[HSE06@PBE] Mg1 O3 Si1 (Cm, no. 8), +1.5% biaxial strain parallel to (100): calculated energy gap = 3.74 eV [experiment: unstrained Mg1 O3 Si1 (enstatite, Pbca): band gap 8.8 eV (300 K, normal-incidence specular reflectance)]
[PW91] C1 Ga2 Lu1 Ni2 (I4/mmm, no. 139): calculated energy gap = 0.00 eV
[PBE] Nb1 Pd1 Se6 Ta1, 2D sheet, +2.4% in-plane biaxial strain: calculated energy gap = 0.00 eV
[HSE06] ordered Sn₀.₅Si₀.₅O₂ (Cmmm, no. 65): calculated energy gap = 3.66 eV
[rSCAN] Bi1 Sb1 Sn1 Te4 (I4̄m2, no. 119): calculated energy gap = 0.00 eV
[PBEsol] defect chalcopyrite CdGa₂Se₄: calculated energy gap = 1.26 eV [experiment: band gap 2.43 eV]
[WC] Ge1 Hf1 Si1 Zr1 (Pm, no. 6), +2% biaxial strain in (001), no Poisson relaxation: calculated energy gap = 0.00 eV
[r2SCAN] Co1 Ni2 Ru2 Si10 (R3m, no. 160): calculated energy gap = 0.00 eV
[HSE06] Cd1 Cl4 Mn1, 2D sheet, uniaxial strain of -1% in the sheet plane, transverse to the shortest primitive vector: calculated energy gap = 4.72 eV
[PBE0] SnGe3Se4 (Pm), -1.5% biaxial strain in the (001) plane: calculated energy gap = 1.40 eV
[PBEsol] InAlB2N4 (P3m1), on the lattice of GaAlB2N4 (remark: doubtful: the gap is so narrow that the bands may be crossed or inverted): calculated energy gap = 0.06 eV
[PBEsol] α-LiFeO2-type LiInO₂, -1.2% biaxial strain parallel to (001): calculated energy gap = 1.86 eV [experiment: LiInO2 (I41/amd): optical gap 4.0 eV (from a Tauc plot, at an unstated temperature, by diffuse reflectance, on a powder)]